Simulation summary

We ran SevenNet-0 (machine-learned potential) on GaSc7N8 (Pmm2) (remark: without LO-TO splitting) and found that its top zone-centre optical mode is 683 cm-1.
We ran r2SCAN+D3(BJ) on Zr2Se3Te (P3m1) (on the lattice of W2Se3Te) and found that its DOS within ~0.2 eV of E<sub>F</sub> is 0.603 states/eV per atom.
We ran PBE+D3(BJ) on Cd<sub>2</sub>Cl<sub>6</sub>Zn (C2/m) (+1.6% biaxial strain in the (010) plane) and found that its unit-cell parameter a is 12.09 Å, its b-axis lattice constant is 3.717 Å, its c-axis lattice parameter is 10.61 Å, its calculated density is 3.804 g/cm^3, its average nearest-neighbor distance is 2.559 Å and its min. Cd–1NN distance is 2.636 Å.
When O<sub>4</sub>SiSn (Cmmm) (-1.5% biaxial strain in the (100) plane) is calculated with PBEsol, the atomic volume is 10 Å³/atom.
When Sn2STe (P4/mmm) is calculated with SevenNet-l3i5 (machine-learned potential), the ΔE<sub>f</sub> is -0.3 eV atom⁻¹.
We ran PBEsol on Ruddlesden-Popper O<sub>4</sub>SnSr<sub>2</sub> (I4/mmm) (+2% biaxial strain in the (001) plane) and found that its effective mass of electrons is 0.35 mₑ.
When Li2NaAs (Fm-3m) is calculated with LDA (remark: without LO-TO splitting), the top zone-centre optical mode is 342 cm-1.
Measurements on CaTiO3 (Pnma) find a volume of 11.18 Å³/atom (diffraction). When cubic CaTiO3 (Pm-3m) is calculated with LDA, the atomic volume is 11 Å³/atom.
When Al<sub>2</sub>LaO<sub>6</sub>Y (P4/mmm) (+0.75% shear strain between [110] and [001]) is calculated with r2SCAN, the calculated minimum direct band gap is 3.817 eV.
We ran r2SCAN on Ge2Bi2Te5 (Cm) (remark: doubtful: the gap is so narrow that the bands may be inverted) and found that its effective mass of electrons is 0.10 mₑ.
We ran SevenNet-0 (machine-learned potential) on MnNbZr (Imma) (-1.6% uniaxial strain along [001]) (remark: doubtful: it relaxed to a cell whose proportions differ from the given one's by over 8%) and found that its atomic volume is 17 Å³/atom.
When CuO<sub>2</sub>Zn (P3m1) is calculated with MACE-MPA-0 (machine-learned potential), the wavenumber of the lowest-lying optical phonon at the Brillouin zone centre (negative if imaginary) is 32.49 cm-1.
We ran PBE on Mo<sub>6</sub>TaTi (P4/mmm) (+3% uniaxial strain along [100], other dimensions held) and found that its DOS within ~0.2 eV of E<sub>F</sub> is 0.606 states/eV per atom, its strain energy per atom is 13.97 meV atom⁻¹ and its σ (uniaxial, tension positive) is 9.480 GPa.
When Bi2O2S (I4/mmm) is calculated with PET-OMat-S (machine-learned potential), the atomic volume is 18 Å³/atom.
When La<sub>5</sub>N<sub>4</sub>Sb (C2/m) (-1.5% biaxial strain in the (010) plane) is calculated with PET-OMat-S (machine-learned potential), the atomic volume is 22 Å³/atom.
We ran PBE on Al<sub>3</sub>N<sub>4</sub>Sc (Cm) (Cm order with 46% unlike pairs) and found that its ΔE<sub>f</sub> is -1.4 eV atom⁻¹.
When NbO<sub>5</sub>Ta (C2/m) is calculated with PBEsol, the atomic volume is 14 Å³/atom.
We ran SevenNet-l3i5 (machine-learned potential) on GaInO<sub>6</sub>Zn<sub>3</sub> (R3m) and found that its atomic volume is 12 Å³/atom.
When Ga<sub>4</sub>S<sub>2</sub>SeTe (P3m1) is calculated with PET-MAD-S 1.6+D3(BJ) (machine-learned potential), the C<sub>44</sub> is 10.38 GPa.
When GaInN<sub>2</sub> (R-3m) (at 4 GPa) is calculated with PBEsol, the volume change is -1.899 %.
When N<sub>5</sub>V<sub>2</sub>W<sub>3</sub> (P-6m2) is calculated with PBE, the atomic volume is 10 Å³/atom.
We ran PBE on NiSi<sub>3</sub>Y<sub>2</sub> (P6/mmm) and found that its ΔE<sub>f</sub> is -0.9 eV atom⁻¹.
When PbSn<sub>4</sub>Te<sub>5</sub> (I4/mmm) (+1% biaxial strain in the (100) plane) is calculated with PET-MAD-S 1.6 (machine-learned potential), the atomic volume is 34 Å³/atom.
When Co<sub>3</sub>Pt<sub>2</sub>Si<sub>10</sub> (I4/mmm) (-0.5% biaxial strain in the (100) plane) is calculated with r2SCAN, the c-axis lattice parameter is 28.55 Å, the calculated density is 6.875 g/cm^3, the average nearest-neighbor distance is 2.318 Å, the min. Co–1NN distance is 2.279 Å, the maximum distance from Co to its first-shell neighbors is 2.324 Å and the (100) out-of-plane strain is 0.443 %.